First-principles data

At the HSE level, AlSi2C2N [R3m] (temperature: 300) shows a HSE06 lattice thermal conductivity κ_lat in the c direction at 300 K from the phonon Boltzmann equation of 228.28 W/(m K). According to HSE, rhombohedral GaAlO3 [No. 148] (temperature: 300) has a HSE06 lattice thermal conductivity κ_lat in the c direction at 300 K from the phonon Boltzmann equation of 17.16 W/(m K). At the HSE level, monoclinic Ge5P6 [No. 12] (temperature: 300) shows a HSE06 lattice thermal conductivity κ_lat in the c direction at 300 K from the phonon Boltzmann equation of 10.00 W/(m K). At the HSE level, Ti2Nb3Co4CuGe5 [I-4m2] (temperature: 300) shows a HSE06 lattice thermal conductivity κ_lat in the c direction at 300 K from the phonon Boltzmann equation of 12.52 W/(m K). According to HSE, rhombohedral Ge2Ta2O9 [No. 167] (temperature: 300, grain: 20) has a HSE06 lattice thermal conductivity κ_lat in the c direction at 300 K from the phonon Boltzmann equation of 9.66 W/(m K). At the HSE level, trigonal Ag2RhIrS4 [No. 164] (temperature: 300) shows a HSE06 lattice thermal conductivity κ_lat in the c direction at 300 K from the phonon Boltzmann equation of 20.46 W/(m K). According to HSE, orthorhombic HfSnO4 [No. 65] (temperature: 300, grain: 20) has a HSE06 lattice thermal conductivity κ_lat in the c direction at 300 K from the phonon Boltzmann equation of 47.85 W/(m K). Measurements on GaN (P63mc) find a thermal conductivity of 200 W/(m K) (along c). At the HSE level, GaN (temperature: 300) shows a HSE06 lattice thermal conductivity κ_lat in the c direction at 300 K from the phonon Boltzmann equation of 232.57 W/(m K). When AlF3 (phase not stated) is measured, the thermal conductivity is 0.31 W/(m K) (cross-plane, 0.194-0.544 um film on sapphire). At the HSE level, alpha-AlF3 (temperature: 300) shows a HSE06 lattice thermal conductivity κ_lat in the c direction at 300 K from the phonon Boltzmann equation of 19.62 W/(m K). According to HSE, chalcopyrite-type LiPN2 (temperature: 300) has a HSE06 lattice thermal conductivity κ_lat in the c direction at 300 K from the phonon Boltzmann equation of 48.53 W/(m K). At the HSE level, tetragonal MgSnP2 [No. 115] (temperature: 300) shows a HSE06 lattice thermal conductivity κ_lat in the c direction at 300 K from the phonon Boltzmann equation of 22.25 W/(m K). When ZrSiO4 (I41/amd) is measured, the thermal conductivity is 0.0392 W/(cm K) (zircon, single crystal, along c, 318.8 K, natural crystal with some impurity). According to HSE, zircon (ZrSiO4) (temperature: 300) has a HSE06 lattice thermal conductivity κ_lat in the c direction at 300 K from the phonon Boltzmann equation of 23.65 W/(m K). As measured, AgBiS2 (alloy, Fm-3m) has a thermal conductivity of 0.68 W/(m K) (298 K, less the electrons' part). At the HSE level, AgBiS2 [C2/c] (temperature: 300) shows a HSE06 lattice thermal conductivity κ_lat in the c direction at 300 K from the phonon Boltzmann equation of 0.73 W/(m K). According to HSE, Ga2Ti2O7 [C2/m] (temperature: 300) has a HSE06 lattice thermal conductivity κ_lat in the c direction at 300 K from the phonon Boltzmann equation of 2.93 W/(m K). At the HSE level, trigonal Mg4W3Mo3O16 [No. 156] (temperature: 300) shows a HSE06 lattice thermal conductivity κ_lat in the c direction at 300 K from the phonon Boltzmann equation of 8.20 W/(m K). According to HSE, PdPtS2 [Pmna] (temperature: 300) has a HSE06 lattice thermal conductivity κ_lat in the c direction at 300 K from the phonon Boltzmann equation of 55.32 W/(m K). According to HSE, orthorhombic NdLuSc2O6 [No. 26] (temperature: 300) has a HSE06 lattice thermal conductivity κ_lat in the c direction at 300 K from the phonon Boltzmann equation of 2.31 W/(m K). According to HSE, orthorhombic Na3Au5S4 [No. 37] (temperature: 300) has a HSE06 lattice thermal conductivity κ_lat in the c direction at 300 K from the phonon Boltzmann equation of 0.51 W/(m K). Experiment gives ZnS (F-43m) a thermal conductivity of 27 W/(m K) (m-ZnS grade). According to HSE, zinc-blende ZnS [F-43m] (temperature: 300) has a HSE06 lattice thermal conductivity κ_lat in the c direction at 300 K from the phonon Boltzmann equation of 35.46 W/(m K). According to HSE, orthorhombic TlCu3Sc2S5 [No. 63] (temperature: 300) has a HSE06 lattice thermal conductivity κ_lat in the c direction at 300 K from the phonon Boltzmann equation of 0.98 W/(m K). At the HSE level, PbTe2 [Pa-3] (temperature: 300) shows a HSE06 lattice thermal conductivity κ_lat in the c direction at 300 K from the phonon Boltzmann equation of 0.46 W/(m K). At the HSE level, SnTa4O11 [P2/c] (temperature: 300) shows a HSE06 lattice thermal conductivity κ_lat in the c direction at 300 K from the phonon Boltzmann equation of 5.05 W/(m K). According to HSE, orthorhombic LaErSc2O6 [No. 26] (temperature: 300) has a HSE06 lattice thermal conductivity κ_lat in the c direction at 300 K from the phonon Boltzmann equation of 2.38 W/(m K). According to HSE, ScAlF6 [P312] (temperature: 300) has a HSE06 lattice thermal conductivity κ_lat in the c direction at 300 K from the phonon Boltzmann equation of 15.67 W/(m K). At the HSE level, hexagonal Ca2SnO4 [No. 189] (temperature: 300) shows a HSE06 lattice thermal conductivity κ_lat in the c direction at 300 K from the phonon Boltzmann equation of 6.34 W/(m K). At the HSE level, cubic BeTe [No. 216] (temperature: 300) shows a HSE06 lattice thermal conductivity κ_lat in the c direction at 300 K from the phonon Boltzmann equation of 87.17 W/(m K). At the HSE level, rhombohedral GaSi2P [No. 160] (temperature: 300) shows a HSE06 lattice thermal conductivity κ_lat in the c direction at 300 K from the phonon Boltzmann equation of 58.21 W/(m K). According to HSE, tetragonal BaZn2Ga2N4 [No. 84] (temperature: 300) has a HSE06 lattice thermal conductivity κ_lat in the c direction at 300 K from the phonon Boltzmann equation of 9.98 W/(m K). According to HSE, HfPtSi [F-43m] (temperature: 300) has a HSE06 lattice thermal conductivity κ_lat in the c direction at 300 K from the phonon Boltzmann equation of 28.05 W/(m K). At the HSE level, chalcopyrite MgSiP2 [No. 122] (temperature: 300) shows a HSE06 lattice thermal conductivity κ_lat in the c direction at 300 K from the phonon Boltzmann equation of 25.37 W/(m K). At the HSE level, NaCaTmS3 [Imm2] (temperature: 300) shows a HSE06 lattice thermal conductivity κ_lat in the c direction at 300 K from the phonon Boltzmann equation of 3.21 W/(m K). According to HSE, MgSc2S4 thiospinel (temperature: 300) has a HSE06 lattice thermal conductivity κ_lat in the c direction at 300 K from the phonon Boltzmann equation of 10.74 W/(m K).